Computed values

| Formula | Symmetry | System | Theory | Remark | Result | experiment |
|---|---|---|---|---|---|---|
| trigonal SrCd2Sb2 | P-3m1 | - | B3LYP | - | volume 32 Å^3/atom | volume = 30.04 Å³/atom (diffraction) |
| zircon-type NdVO4 | - | - | PBE+D3 | - | highest vibrational frequency at Γ including longitudinal-transverse optical splitting 929 cm-1 | - |
| Ti3GeC2 | P63/mmc | - | vdW-DF3-opt2 | - | magnetic moment per atom 0.0 μ_B/atom | - |
| α-Ag3VO4 | - | - | r2SCAN | - | calculated smallest valence-to-conduction band separation at the same k-point 1.48 eV | - |
| tetragonal ZnBr2 | I41/acd | - | revPBE+D3 | - | enthalpy of formation -0.8 eV atom⁻¹ | formation enthalpy = -326.9 kJ/mol (298 K) |
| TlAsSe2 | P21/c | on the r2SCAN+rVV10 structure | CAM-B3LYP | - | calculated smallest valence-to-conduction band separation at the same k-point 3.88 eV | - |
| hexagonal ZrIrSn | P-62c | - | PET-MAD (a learned potential that was trained on r2SCAN), at its own relaxed structure and not DFT's | - | enthalpy of formation -0.8 eV atom⁻¹ | - |
| hexagonal perovskite Ba5Ta4O15 | - | - | PBEsol | - | lattice parameter along the a axis 5.763 Å; lattice parameter c 11.763 Å | a = 5.789, c = 11.82 Å (298 K, powder X-ray diffraction) |
| tetradymite-type Sb2Te2Se | - | - | OFR2 | - | calculated band gap 0.1 eV | band gap = 0.34 eV (296 K, optical transmission) |
| α-P4S3 | Pnma | - | rVV10 | - | calculated band gap 2.3 eV | - |
| Zn3As2 | P42/nmc | - | vdW-DF3-opt2 | - | enthalpy of formation -0.1 eV atom⁻¹ | formation enthalpy = -136 kJ/mol |
| tetragonal K2ZnSn2Se6 | P4/ncc | - | PBEsol | - | calculated band gap 1.5 eV | K2ZnSn2Se6 (tetragonal): band gap = 1.71 eV |
| HgSb4S8 | C2/c | - | PBE0 | - | ion-clamped dielectric constant 6.92 | electronic permittivity = 7 (livingstonite, 295 K) |
| triclinic K2Mo2O7 | P-1 | - | r2SCAN | - | enthalpy of formation -2.2 eV atom⁻¹ | - |
| sillenite-type Bi12TiO20 | - | - | BLYP | - | bulk modulus B 37 GPa | - |
| bixbyite Sc2O3 | - | - | rev-vdW-DF2 | - | enthalpy of formation -3.8 eV atom⁻¹ | formation enthalpy = -1909 kJ/mol (C-type (bcc), 298.15 K) |
| cubic Sr(NO3)2 | Pa-3 | r2SCAN-optimized structure | r2SCAN with independent particles and r2SCAN's gap, at long wavelengths | - | RI 1.71; double refraction 0.000 | refractive index = 1.588 (single crystal, at 589 nm, 298 K) |
| spinel CdIn2O4 | Fd-3m | - | HSE06+D3 | - | enthalpy of formation -1.5 eV atom⁻¹ | - |
| monoclinic Ca4GdO(BO3)3 | Cm | - | vdW-DF3-opt2 | - | m_spin(Gd) 6.78 μ_B | - |
| orthorhombic KV4O10 | Cmcm | - | PBEsol | - | enthalpy of formation -2.4 eV atom⁻¹ | - |
| cubic LaB6 | Pm-3m | - | r2SCAN0 | - | lattice parameter along the a axis 4.141 Å | a = 4.145 Å |
| monoclinic Ga2O3 | - | - | vdW-DF3-opt2 | - | volume 11 Å^3/atom | volume = 10.44 Å³/atom (273 K, diffraction) |
| Li2SO4·H2O | P21 | - | AM05 | - | volume 11 Å^3/atom | volume = 10.33 Å³/atom (diffraction) |
| monoclinic K3CdB5O10 | P21/c | - | vdW-DF3-opt2 | - | calculated band gap 3.8 eV | - |
| calcite-type FeBO3 | - | - | B3LYP | - | volume 9 Å^3/atom | volume = 8.95 Å³/atom (diffraction) |
| L10 TiAl | - | - | revPBE+D3 | - | lattice parameter along the a axis 2.763 Å; lattice parameter c 3.983 Å | TiAl (tetragonal P4/mmm): a = 2.826, c = 4.074 Å (phase in multiphase Dy-doped Ti-Al alloy, XRD Rietveld refinement) |
| geikielite (MgTiO3) | R-3 | - | LAK, under hydrostatic pressure | - | bulk modulus B 177 GPa | bulk modulus = 161 GPa (single crystal, high-pressure single-crystal X-ray diffraction) |
| B1 HfN | - | - | r2SCAN | - | lattice parameter along the a axis 4.525 Å | a = 4.524 Å (B1 (NaCl)) |
| wolframite-type MgWO4 | - | - | revTPSS | - | lattice parameter along the a axis 4.710 Å; unit-cell edge length b 5.700 Å; lattice parameter c 4.936 Å; angle between the a and c axes 90.56 ° | a = 4.689, b = 5.675, c = 4.928 Å (wolframite, powder x-ray diffraction, on the paper's own axes) |
| B1 KBr | - | - | revTPSS | - | volume 37 Å^3/atom | volume = 35.94 Å³/atom (diffraction) |
| C15 ScIr2 | - | - | BEEF-vdW | - | volume 17 Å^3/atom | volume = 16.53 Å³/atom (diffraction) |
| ilmenite NiTiO3 | R-3 | - | r2SCAN+rVV10 | the highest of several in any direction; with HSE06's ε∞ | zone-center LO phonon frequency 804 cm-1 | - |